DFT results

BaAlGe (P-6m2) by r2SCAN meta-GGA -> thermal expansion coefficient along the a axis at 300 K 6.2 ppm/°C, thermal expansion coefficient along the b axis at 300 K 6.2 ppm/°C, linear thermal expansion coefficient along the c axis at 300 K 45.0 ppm/°C
SrIrIn₂ (Cmcm, orthorhombic) by r2SCAN meta-GGA -> thermal expansion coefficient along the a axis at 300 K 7.0 ppm/°C, thermal expansion coefficient along the b axis at 300 K 21.0 ppm/°C, linear thermal expansion coefficient along the c axis at 300 K 13.0 ppm/°C
CoGa₃ (P4₂/mnm, tetragonal) by r2SCAN meta-GGA -> thermal expansion coefficient along the a axis at 300 K 10.8 ppm/°C, thermal expansion coefficient along the b axis at 300 K 10.8 ppm/°C, linear thermal expansion coefficient along the c axis at 300 K 7.6 ppm/°C
Ca₂Si₅N₈ (Cc, monoclinic) by r2SCAN meta-GGA -> thermal expansion coefficient along the a axis at 300 K 2.7 ppm/°C, thermal expansion coefficient along the b axis at 300 K 2.1 ppm/°C, linear thermal expansion coefficient along the c axis at 300 K 2.7 ppm/°C
NbNiB₂ (Pnma, orthorhombic) by r2SCAN meta-GGA -> thermal expansion coefficient along the a axis at 300 K 9.1 ppm/°C, thermal expansion coefficient along the b axis at 300 K 3.2 ppm/°C, linear thermal expansion coefficient along the c axis at 300 K 7.2 ppm/°C
MoSeS (P-3m1) by r²SCAN+rVV10 -> thermal expansion coefficient along the a axis at 300 K 6.6 ppm/°C, thermal expansion coefficient along the b axis at 300 K 6.6 ppm/°C, linear thermal expansion coefficient along the c axis at 300 K 7.8 ppm/°C
Al₆C₃N₂ (R3̄m, rhombohedral) by r2SCAN meta-GGA -> thermal expansion coefficient along the a axis at 300 K 4.2 ppm/°C, thermal expansion coefficient along the b axis at 300 K 4.2 ppm/°C, linear thermal expansion coefficient along the c axis at 300 K 5.7 ppm/°C
Nb5Pd4P4 (I4/m) by r2SCAN meta-GGA -> thermal expansion coefficient along the a axis at 300 K 7.7 ppm/°C, thermal expansion coefficient along the b axis at 300 K 7.7 ppm/°C, linear thermal expansion coefficient along the c axis at 300 K 10.7 ppm/°C
CaAg₂ (Imma, orthorhombic) by r2SCAN meta-GGA -> thermal expansion coefficient along the a axis at 300 K 14.9 ppm/°C, thermal expansion coefficient along the b axis at 300 K 25.0 ppm/°C, linear thermal expansion coefficient along the c axis at 300 K 14.1 ppm/°C
lutetium disilicate (C2/m, monoclinic) by r2SCAN meta-GGA -> thermal expansion coefficient along the a axis at 300 K 2.9 ppm/°C, thermal expansion coefficient along the b axis at 300 K 2.9 ppm/°C, linear thermal expansion coefficient along the c axis at 300 K 0.2 ppm/°C; vs experiment: linear thermal expansion coefficient = 5.4 10⁻⁶/K (polycrystal, 295 to 1523 K, dilatometry up to 1250 °C)
Y₇ScO₁₂ (C2/c, monoclinic) by r2SCAN meta-GGA -> thermal expansion coefficient along the a axis at 300 K 6.7 ppm/°C, thermal expansion coefficient along the b axis at 300 K 6.7 ppm/°C, linear thermal expansion coefficient along the c axis at 300 K 7.1 ppm/°C
Gd₃ScO₆ (R3̄, rhombohedral) by r2SCAN meta-GGA -> thermal expansion coefficient along the a axis at 300 K 7.4 ppm/°C, thermal expansion coefficient along the b axis at 300 K 7.4 ppm/°C, linear thermal expansion coefficient along the c axis at 300 K 5.4 ppm/°C
CrB-type CaSi (Cmcm) by r2SCAN meta-GGA -> thermal expansion coefficient along the a axis at 300 K 14.0 ppm/°C, thermal expansion coefficient along the b axis at 300 K 15.4 ppm/°C, linear thermal expansion coefficient along the c axis at 300 K 9.3 ppm/°C
ScPtSi (Pnma, orthorhombic) by r2SCAN meta-GGA -> thermal expansion coefficient along the a axis at 300 K 10.5 ppm/°C, thermal expansion coefficient along the b axis at 300 K 8.9 ppm/°C, linear thermal expansion coefficient along the c axis at 300 K 6.9 ppm/°C
chalcopyrite In₀.₅Al₀.₅As by r²SCAN+rVV10 -> thermal expansion coefficient along the a axis at 300 K 5.2 ppm/°C, thermal expansion coefficient along the b axis at 300 K 5.2 ppm/°C, linear thermal expansion coefficient along the c axis at 300 K 4.1 ppm/°C
strontium oxyorthosilicate (P4/ncc, tetragonal) by r2SCAN meta-GGA -> thermal expansion coefficient along the a axis at 300 K 13.1 ppm/°C, thermal expansion coefficient along the b axis at 300 K 13.1 ppm/°C, linear thermal expansion coefficient along the c axis at 300 K 3.2 ppm/°C
LaRhGe₂ (Cmcm, orthorhombic) by r2SCAN meta-GGA -> thermal expansion coefficient along the a axis at 300 K 13.2 ppm/°C, thermal expansion coefficient along the b axis at 300 K 6.2 ppm/°C, linear thermal expansion coefficient along the c axis at 300 K 10.7 ppm/°C
tin niobate (C2/c, monoclinic) by r2SCAN meta-GGA -> thermal expansion coefficient along the a axis at 300 K 6.9 ppm/°C, thermal expansion coefficient along the b axis at 300 K 1.1 ppm/°C, linear thermal expansion coefficient along the c axis at 300 K 8.9 ppm/°C
chalcopyrite silver thioaluminate by r2SCAN meta-GGA -> thermal expansion coefficient along the a axis at 300 K 12.9 ppm/°C, thermal expansion coefficient along the b axis at 300 K 12.9 ppm/°C, linear thermal expansion coefficient along the c axis at 300 K -5.8 ppm/°C
LaMgPd (P6̄2m, hexagonal) by r2SCAN meta-GGA -> thermal expansion coefficient along the a axis at 300 K 15.4 ppm/°C, thermal expansion coefficient along the b axis at 300 K 15.4 ppm/°C, linear thermal expansion coefficient along the c axis at 300 K 14.1 ppm/°C
BaNb4O6 (P4/mmm) by r2SCAN meta-GGA -> thermal expansion coefficient along the a axis at 300 K 5.6 ppm/°C, thermal expansion coefficient along the b axis at 300 K 5.6 ppm/°C, linear thermal expansion coefficient along the c axis at 300 K 8.6 ppm/°C
rhombohedral boron monosulfide by r²SCAN+rVV10 -> thermal expansion coefficient along the a axis at 300 K 4.7 ppm/°C, thermal expansion coefficient along the b axis at 300 K 4.7 ppm/°C, linear thermal expansion coefficient along the c axis at 300 K 8.8 ppm/°C
Mo2Se3S (P3m1) by r²SCAN+rVV10 -> thermal expansion coefficient along the a axis at 300 K 6.8 ppm/°C, thermal expansion coefficient along the b axis at 300 K 6.8 ppm/°C, linear thermal expansion coefficient along the c axis at 300 K 10.0 ppm/°C
ordered ZnTe₀.₅Se₀.₅ (I4̄2d, tetragonal) by r²SCAN+rVV10 -> thermal expansion coefficient along the a axis at 300 K 7.3 ppm/°C, thermal expansion coefficient along the b axis at 300 K 7.3 ppm/°C, linear thermal expansion coefficient along the c axis at 300 K 8.4 ppm/°C